Q: What does MACE-MPA-0 (machine-learned potential) give for double perovskite Ba2ZnMoO6?
A: The volume per atom is 13.9 Å3/atom.

Task: estimate the GGA-PBEsol result for La2CoAg (P21/m) (-0.75% uniaxial strain along [010]).
Answer: volume per atom 24.1 Å3/atom

Task: estimate the GGA-PBEsol result for Ba2TlPCl2 (P-6m2) (-2.25% uniaxial strain along [1-100]).
Answer: volume per atom 33.2 Å3/atom

Q: What does r2SCAN+rVV10 give for C6H18Cr2N12 (R-3) (at 4 GPa)?
A: The volume per atom is 8.7 Å3/atom.

Q: What does MACE-MPA-0 (machine-learned potential) give for In3SnBi (P21/m) (remark: doubtful: it relaxed to a cell whose proportions differ from the given one's by over 8%)?
A: The volume per atom is 28.8 Å3/atom.

Q: What does rev-vdW-DF2 give for ordered CdS0.5Se0.5 (R-3m)?
A: The volume per atom is 21.8 Å3/atom.

Q: What does HSE give for AgAuNiSn (P3m1) (at 2.5 GPa)?
A: The volume per atom is 17.2 Å3/atom.

Q: What does r²SCAN give for NiGaSe2 (P-4m2) (at 3 GPa)?
A: The volume per atom is 20.1 Å3/atom.

Task: estimate the TM result for PtPdSi2 (P4/mmm).
Answer: volume per atom 13.9 Å3/atom

Task: estimate the r2SCAN+D3(BJ) result for C10H18Br2N4S2Sn (P-1) (at 2 GPa).
Answer: volume per atom 9.9 Å3/atom
Experiment gives C10H18Br2N4S2Sn (P-1) at ambient pressure a volume of 11.75 Å³/atom (293 K, diffraction).

Task: estimate the DFT-LDA result for Mn3Sn (P63/mmc).
Answer: volume per atom 12.8 Å3/atom

Q: What does MACE-MPA-0 (machine-learned potential) give for CrFe3PtNi (Pmm2) (at 2.5 GPa)?
A: The volume per atom is 12.2 Å3/atom.

Task: estimate the BEEF-vdW result for CdSc2Ni (P4/mmm).
Answer: volume per atom 19.3 Å3/atom

Q: What does GGA-PBEsol give for HfTaZr (P3m1)?
A: The volume per atom is 20.2 Å3/atom.

Q: What does r²SCAN give for Rh4Cu2In2BC (I4/mmm)?
A: The volume per atom is 13.4 Å3/atom.

Q: What does PET-OMat-S (machine-learned potential) give for La4Pt3Zn (Pmm2)?
A: The volume per atom is 26.1 Å3/atom.

Task: estimate the MACE-MPA-0 (machine-learned potential) result for LaYTa2O8 (C2) (+1% biaxial strain in the (001) plane).
Answer: volume per atom 13.5 Å3/atom

Task: estimate the rVV10 result for ordered TiBr2.5Cl0.5 (Amm2).
Answer: volume per atom 27.5 Å3/atom

Q: What does MACE-MPA-0 (machine-learned potential) give for RhCu7 (P-6m2) (at 5 GPa)?
A: The volume per atom is 13.1 Å3/atom.

Task: estimate the PET-MAD-S 1.6+D3(BJ) (machine-learned potential) result for ordered Mg0.5Zn0.5O (C2/m).
Answer: volume per atom 9.4 Å3/atom

Q: What does GGA-PBEsol give for CuZrF6 (P-31c)?
A: The volume per atom is 13.5 Å3/atom.

Task: estimate the HSE result for SrRuTeO6 (P312).
Answer: volume per atom 14.1 Å3/atom

Q: What does GGA-PBEsol give for ordered BaMgAl0.25Ga0.75 (I4mm) (+1.5% uniaxial strain along [110])?
A: The volume per atom is 29.9 Å3/atom.

Task: estimate the PET-OMat-S (machine-learned potential) result for Gd3Fe3AlGa2 (Amm2).
Answer: volume per atom 19.0 Å3/atom

Q: What does SevenNet-0 (machine-learned potential) give for Ca2CoNi3 (C2/m) (+1.2% uniaxial strain along [010])?
A: The volume per atom is 15.5 Å3/atom.

Q: What does HSE give for Li2MgBr4 (Cmmm)?
A: The volume per atom is 23.8 Å3/atom.

Q: What does r²SCAN give for CuSbAs (P213) (at 1 GPa)?
A: The volume per atom is 19.5 Å3/atom.

Q: What does HSE give for Cs2TlCl5 (I4mm)?
A: The volume per atom is 38.6 Å3/atom.
Experiment gives Cs2TlCl5 (Pnma) a volume of 32.49 Å³/atom (diffraction).

Task: estimate the GGA-PBEsol result for BaSrHfS4 (I4mm).
Answer: volume per atom 25.9 Å3/atom

Task: estimate the PET-OMat-S (machine-learned potential) result for BaSi2 (P4332) (at 3 GPa).
Answer: volume per atom 24.5 Å3/atom
Measurements on BaSi2 (P-3m1) at ambient pressure find a volume of 25.20 Å³/atom (diffraction).

Task: estimate the r²SCAN result for SrZrSe3 (Pnma) (-0.5% uniaxial strain along [001]).
Answer: volume per atom 26.2 Å3/atom

Q: What does MACE-MPA-0 (machine-learned potential) give for Sr3MgO4 (Pm-3m)?
A: The volume per atom is 16.1 Å3/atom.